First-principles data

Crystal, Space group, experiment, Theory, Remark, Result
LuSc₅Ta₂O₁₄, C2, -, MACE-MPA-0 (machine-learned potential), -, Hill shear modulus 81.64 GPa; aggregate Young's modulus Y (VRH) 206.8 GPa; ω_max(Γ) of the simulation cell 909.1 cm^-1; mixing enthalpy with respect to C2221 Lu₃TaO₇ and C2221 Sc₃TaO₇ -10.24 meV atom⁻¹; Voigt-Reuss-Hill Poisson ratio ν_VRH 0.267; longitudinal sound velocity vl (polycrystalline) 6.440 km s⁻¹
cubic cesium cadmium trichloride, -, -, DFT-LDA, -, Hill shear modulus 18.80 GPa; aggregate Young's modulus Y (VRH) 49.31 GPa; elastic stiffness coefficient c11 78.75 GPa; elastic stiffness coefficient c12 25.94 GPa; elastic stiffness coefficient c44 14.94 GPa; Voigt-Reuss-Hill Poisson ratio ν_VRH 0.311
Bi2Sb2SeTe5, C2/m, -, PET-MAD-S 1.6+D3(BJ) (machine-learned potential), -, Hill shear modulus 16.21 GPa; aggregate Young's modulus Y (VRH) 40.99 GPa; Voigt-Reuss-Hill Poisson ratio ν_VRH 0.264
Zn₃Si₂GeP₆, P31m, -, SevenNet-l3i5 (machine-learned potential), -, Hill shear modulus 25.07 GPa; aggregate Young's modulus Y (VRH) 66.02 GPa; elastic stiffness coefficient c11 87.80 GPa; elastic stiffness coefficient c12 45.83 GPa; elastic stiffness coefficient c13 37.52 GPa; elastic stiffness coefficient c33 127.4 GPa
CsCl-type caesium bromide, Pm3̄m, "shear modulus 8.81 GPa (CsCl structure, 300 K, Hill average of single-crystal constants, ultrasonic pulse), Young's modulus 22 GPa, C11 30.8 GPa (CsCl structure, 298 K, adiabatic), C12 8.07 GPa (CsCl type, single crystal, 298 K, adiabatic), C44 7.5 GPa (CsCl type, single crystal, 298 K), Poisson's ratio 0.263 (298 K, adiabatic, Hill average of single-crystal elastic constants, ultrasonic)", GGA-PBE, -, Hill shear modulus 6.92 GPa; aggregate Young's modulus Y (VRH) 17.45 GPa; elastic stiffness coefficient c11 27.37 GPa; elastic stiffness coefficient c12 4.63 GPa; elastic stiffness coefficient c44 4.90 GPa; Voigt-Reuss-Hill Poisson ratio ν_VRH 0.262
SnPtS₄, C2/m, -, DFT-LDA, -, Hill shear modulus 30.33 GPa; aggregate Young's modulus Y (VRH) 75.31 GPa; Voigt-Reuss-Hill Poisson ratio ν_VRH 0.241
HfZr₄O₁₀, I4/m, -, MACE-MPA-0 (machine-learned potential), -, Hill shear modulus 85.74 GPa; aggregate Young's modulus Y (VRH) 229.2 GPa; elastic stiffness coefficient c11 458.9 GPa; elastic stiffness coefficient c12 152.5 GPa; elastic stiffness coefficient c13 89.96 GPa; elastic stiffness coefficient c33 523.0 GPa
RuCuAl₄, I422, -, PET-MAD-S 1.6 (machine-learned potential), doubtful: the cell is unstable against strain in DFT, Hill shear modulus 76.12 GPa; aggregate Young's modulus Y (VRH) 184.2 GPa; elastic stiffness coefficient c11 174.5 GPa; elastic stiffness coefficient c12 87.68 GPa; elastic stiffness coefficient c13 43.93 GPa; elastic stiffness coefficient c33 253.1 GPa
Cs₂MnH₃F₃, Fmm2, -, PET-OMat-S+D3(BJ) (machine-learned potential), -, Hill shear modulus 5.37 GPa; aggregate Young's modulus Y (VRH) 14.43 GPa; ω_max(Γ) of the simulation cell 1616 cm^-1; Voigt-Reuss-Hill Poisson ratio ν_VRH 0.343; longitudinal sound velocity vl (polycrystalline) 2.495 km s⁻¹; polycrystalline shear wave velocity 1.220 km s⁻¹
simple cubic arsenic, -, As (R-3m): Young's modulus 75.8 GPa, MACE-MPA-0 (machine-learned potential), -, Hill shear modulus 43.53 GPa; aggregate Young's modulus Y (VRH) 111.3 GPa; elastic stiffness coefficient c11 217.2 GPa; elastic stiffness coefficient c12 17.37 GPa; elastic stiffness coefficient c44 23.03 GPa
spinel cadmium thiochromite, -, -, PET-OMat-S (machine-learned potential), -, Hill shear modulus 24.12 GPa; aggregate Young's modulus Y (VRH) 65.56 GPa; elastic stiffness coefficient c11 97.03 GPa; elastic stiffness coefficient c12 67.56 GPa; elastic stiffness coefficient c44 33.57 GPa; Voigt-Reuss-Hill Poisson ratio ν_VRH 0.359
cubic mercury(II) telluride, F4̄3m, "shear modulus 14.7 GPa, Young's modulus 39.4 GPa (290 K, Hill average from single-crystal stiffnesses), C11 59.7 GPa, C12 41.5 GPa, C44 20.4 GPa (single crystal, 290 K), Poisson's ratio 0.344 (isotropic average of measured elastic constants)", AM05, doubtful, Hill shear modulus 11.12 GPa; aggregate Young's modulus Y (VRH) 30.45 GPa; elastic stiffness coefficient c11 47.04 GPa; elastic stiffness coefficient c12 34.84 GPa; elastic stiffness coefficient c44 16.60 GPa; Voigt-Reuss-Hill Poisson ratio ν_VRH 0.370
TaNbN, P31m, -, PET-MAD-S 1.6 (machine-learned potential), -, Hill shear modulus 97.91 GPa; aggregate Young's modulus Y (VRH) 257.1 GPa; elastic stiffness coefficient c11 348.3 GPa; elastic stiffness coefficient c12 142.3 GPa; elastic stiffness coefficient c13 187.2 GPa; elastic stiffness coefficient c33 330.1 GPa
Ti₃Nb₃Al₂C₄, P3̄m1, -, SevenNet-l3i5 (machine-learned potential), -, Hill shear modulus 87.44 GPa; aggregate Young's modulus Y (VRH) 225.2 GPa; elastic stiffness coefficient c11 309.2 GPa; elastic stiffness coefficient c12 118.1 GPa; elastic stiffness coefficient c13 113.4 GPa; elastic stiffness coefficient c33 285.1 GPa
InBP₂, R3m, -, PET-MAD-S 1.6 (machine-learned potential), -, Hill shear modulus 49.51 GPa; aggregate Young's modulus Y (VRH) 125.1 GPa; elastic stiffness coefficient c11 132.6 GPa; elastic stiffness coefficient c12 44.55 GPa; elastic stiffness coefficient c13 58.38 GPa; elastic stiffness coefficient c33 241.8 GPa
NaH₄PO₅, P2₁/m, -, SevenNet-0+D3(BJ) (machine-learned potential), -, Hill shear modulus 17.26 GPa; aggregate Young's modulus Y (VRH) 45.03 GPa; ω_max(Γ) of the simulation cell 3354 cm^-1; Voigt-Reuss-Hill Poisson ratio ν_VRH 0.305; longitudinal sound velocity vl (polycrystalline) 5.306 km s⁻¹; polycrystalline shear wave velocity 2.813 km s⁻¹
Fe₂NiAl₃, P3̄m1, -, PET-OMat-S (machine-learned potential), -, Hill shear modulus 111.2 GPa; aggregate Young's modulus Y (VRH) 274.3 GPa; ω_max(Γ) of the simulation cell 364.6 cm^-1; mixing enthalpy with respect to Pm3̄m FeAl and Pm3̄m NiAl -23.91 meV atom⁻¹; Voigt-Reuss-Hill Poisson ratio ν_VRH 0.233; longitudinal sound velocity vl (polycrystalline) 7.349 km s⁻¹
In3PAsSb, P3m1, -, SevenNet-0 (machine-learned potential), -, Hill shear modulus 13.74 GPa; aggregate Young's modulus Y (VRH) 36.93 GPa; elastic stiffness coefficient c11 57.53 GPa; elastic stiffness coefficient c12 29.50 GPa; elastic stiffness coefficient c13 29.10 GPa; elastic stiffness coefficient c33 65.35 GPa
ScSbSeTe₂, R3m, -, PET-OMAD-S+D3(BJ) (machine-learned potential), -, Hill shear modulus 30.08 GPa; aggregate Young's modulus Y (VRH) 74.59 GPa; elastic stiffness coefficient c11 83.73 GPa; elastic stiffness coefficient c12 23.85 GPa; elastic stiffness coefficient c13 33.18 GPa; elastic stiffness coefficient c33 83.00 GPa
Pb₄Se₃S, Pm3̄m, -, WC, -, Hill shear modulus 30.84 GPa; aggregate Young's modulus Y (VRH) 78.24 GPa; mixing enthalpy with respect to Fm3̄m PbS and Fm3̄m PbSe 10.27 meV atom⁻¹; Voigt-Reuss-Hill Poisson ratio ν_VRH 0.269; longitudinal sound velocity vl (polycrystalline) 3.483 km s⁻¹; polycrystalline shear wave velocity 1.960 km s⁻¹
Pd₂Cd₃HgAl₂, Pm, -, MACE-MPA-0 (machine-learned potential), -, Hill shear modulus 18.67 GPa; aggregate Young's modulus Y (VRH) 50.30 GPa; ω_max(Γ) of the simulation cell 274.1 cm^-1; mixing enthalpy with respect to Pm PdCd₂Al and Pm PdHg₂Al 11.89 meV atom⁻¹; Voigt-Reuss-Hill Poisson ratio ν_VRH 0.347; longitudinal sound velocity vl (polycrystalline) 3.053 km s⁻¹
YLuO₃, C2/m, -, MACE-MPA-0 (machine-learned potential), -, Hill shear modulus 50.66 GPa; aggregate Young's modulus Y (VRH) 136.9 GPa; ω_max(Γ) of the simulation cell 579.7 cm^-1; mixing enthalpy with respect to P3̄m1 Y₂O₃ and P3̄m1 Lu₂O₃ 6.289 meV atom⁻¹; Voigt-Reuss-Hill Poisson ratio ν_VRH 0.351; longitudinal sound velocity vl (polycrystalline) 5.323 km s⁻¹
L10 AgPd, -, -, EAM (force field), -, Hill shear modulus 39.83 GPa; aggregate Young's modulus Y (VRH) 109.5 GPa; alloy formation energy referenced to the Fm3̄m phases of silver and palladium 76.51 meV atom⁻¹; Voigt-Reuss-Hill Poisson ratio ν_VRH 0.374; longitudinal sound velocity vl (polycrystalline) 4.181 km s⁻¹; polycrystalline shear wave velocity 1.875 km s⁻¹
YInGa₃Al₃N₈, Pm, -, PET-OMat-S (machine-learned potential), -, Hill shear modulus 75.67 GPa; aggregate Young's modulus Y (VRH) 195.0 GPa; ω_max(Γ) of the simulation cell 718.1 cm^-1; mixing enthalpy with respect to Pm In₂Ga₃Al₃N₈ and Pm Y₂Ga₃Al₃N₈ 1.712 meV atom⁻¹